DFT results

Al$_2$NP (space group P$\bar{4}$m2), (100)-oriented surface, 16.0 Å film by r2SCAN -> average nearest-neighbor distance 2.049 Å, slab thickness between the outermost nuclei 14.88 Å, min. internuclear distance 1.870 Å
AlSe (aluminum monoselenide) (space group P$\bar{6}$m2), point defect S$_\text{Se}$ (site 2 of 2), 1 in 16 by r2SCAN+D3(BJ) -> substitutional energy -0.4 eV
cubic strontium fluoride, (110)-oriented surface, 12.2 Å film by PET-MAD-S 1.6 (machine-learned potential) -> surface energy 0.7 J/m^2; vs measured: SrF2 (fluorite, Fm-3m): surface energy = 0.42 J/m² (controlled cleavage)
In3GaSe4, Sn substituting for In (site 3 of 3) in a sheet, 16.7% Sn by r2SCAN (remark: doubtful) -> E$_{vac}$ − E$_F$ 4.2 eV
BiSbBr$_6$ (space group C2) by LDA (remark: doubtful: it includes the strain energy of another functional's geometry) -> mixing energy relative to BiBr$_3$ and SbBr$_3$ in the C2/m structure 0.297 meV/atom
Ba$_2$OS (space group P3m1), (11$\bar{2}$0)-oriented surface, 9.2 Å film by PBE -> average nearest-neighbor distance 2.613 Å, slab thickness between the outermost nuclei 7.593 Å, min. internuclear distance 2.422 Å
B3 aluminium phosphide by GW (G0W0@PBE) -> calculated energy gap 2.2 eV; vs measured: band gap = 2.41 eV (zincblende, 300 K, indirect)
Co$_2$LaB$_2$ (space group I4/mmm), (100)-oriented surface, 5.3 Å film by vdW-DF2 -> E$_{vac}$ − E$_F$ 3.6 eV
ZnMgO$_2$ (space group R$\bar{3}$m) by LDA (remark: doubtful: it includes the strain energy of another functional's geometry) -> formation enthalpy -2.4 eV/atom
PtSSe (space group P3m1) by PBE+D3(BJ) -> N(E) within ~0.4 eV of E$_F$ 0.213 states/eV per atom
NaAlSi (space group P4/nmm), Ge substituting for Si, 1 in 8 by PET-OMat-S (machine-learned potential) -> substitutional energy -0.3 eV
Ga$_3$P$_2$As (space group I$\bar{4}$m2), (100)-oriented surface, 3.9 Å film by HSE06@PBE -> calculated energy gap 2.5 eV
Cd$_6$SSe$_5$ (space group Cm), neutral point defect V$_\text{Cd}$ (site 4 of 6), 24-atom cell by PBEsol (remark: doubtful: it relaxed to a cell whose proportions differ from the given one's by over 8%) -> M$_{tot}$ per cell 0.540 μB, highest spin magnetic moment among all atomic sites 0.087 μB
Sc$_2$Ge$_2$Te$_5$ (space group P$\bar{3}$m1) by LDA (VWN) -> calculated widest band gap in the vicinity of the Fermi level 0.715 eV, calculated energy separation between the highest filled and lowest empty states 0.715 eV
Zn$_2$SSe (space group Cm), (010)-oriented surface, 9.7 Å film by PBE0@PBE -> calculated minimum direct band gap 4.068 eV
MgSnO$_2$ (space group Aem2) by rev-vdW-DF2 -> volume 13 Å³ per atom
ZnMg$_4$O$_5$ (space group C2/m), (100)-oriented surface, 17.2 Å film by SCAN -> calculated energy gap 0.5 eV
MoW$_6$Ta (space group P2/m), neutral point defect Mo$_\text{Ta}$, 32-atom cell by PBEsol -> N(E) within ~0.4 eV of E$_F$ 0.451 states/eV per atom
TiSnBa$_2$O$_6$ (space group Amm2), neutral point defect V$_\text{O}$ (next to 1 Sn and 1 Ti), 30-atom cell, from the pure elements by SevenNet-0 (machine-learned potential) -> defect formation energy 3.9 eV
NiPtZr$_2$ (space group Amm2) by PET-OMat-S (machine-learned potential) -> formation enthalpy -0.8 eV/atom
diamond cubic silicon (space group Fd$\bar{3}$m), (110)-oriented surface, 7.7 Å film, hydrogen-capped by LDA -> conduction band minimum below the vacuum level 3.8 eV
InTe (indium monotelluride) (space group C2/m), (010)-oriented surface, 4.5 Å film by PBE+D3(BJ) (remark: doubtful: it includes the strain energy of another functional's geometry) -> surface energy 0.3 J/m^2
TiHfSi$_4$ (space group F222), neutral point defect V$_\text{Si}$ (14-fold site), 36-atom cell, from the pure elements by r2SCAN -> defect formation energy 2.2 eV
InGa3S4, sheet by PBEsol (remark: doubtful) -> IP 6.4 eV
zinc-blende SiGe by LDA -> volume 21 Å³ per atom
GaIn$_3$P$_4$ (space group P1) by MS2 -> calculated energy gap 0.9 eV; vs measured: In0.75Ga0.25P (P63mc): band gap = 1.6 eV (nanostructure, 10 K, photoluminescence assigned to band-to-band emission)
Al$_2$Ga$_3$InN$_6$ (space group Cm), neutral point defect V$_\text{Al}$ (site 1 of 2), 36-atom cell, from the pure elements by MACE-MPA-0+D3(BJ) (machine-learned potential) -> defect formation energy 8.2 eV
Na$_3$SbSe$_2$S$_2$ (space group Fmm2) by PET-OMat-S (machine-learned potential) -> B$_0$ 17 GPa
nickeline (NiAs) (space group P63/mmc), (11-20) surface, 3.6 Å film by PBEsol -> surface energy 0.8 J/m^2
Al$_4$ZnMgS$_8$ (space group F$\bar{4}$3m) by MACE-MPA-0 (machine-learned potential) -> elastic Debye temperature θ$_D$ 469.9 K
AlW$_2$Si$_3$ (space group P4mm), (110)-oriented surface, 9.1 Å film by PBE -> average nearest-neighbor distance 2.583 Å, slab thickness between the outermost nuclei 6.976 Å, min. internuclear distance 2.511 Å
Au (gold) (space group I4/mmm), (001)-oriented surface, 7.2 Å film by EAM (force field) -> surface energy 1.6 J/m^2; vs measured: Au (Fm-3m): mean surface energy = 1.39 J/m² (at the melting point)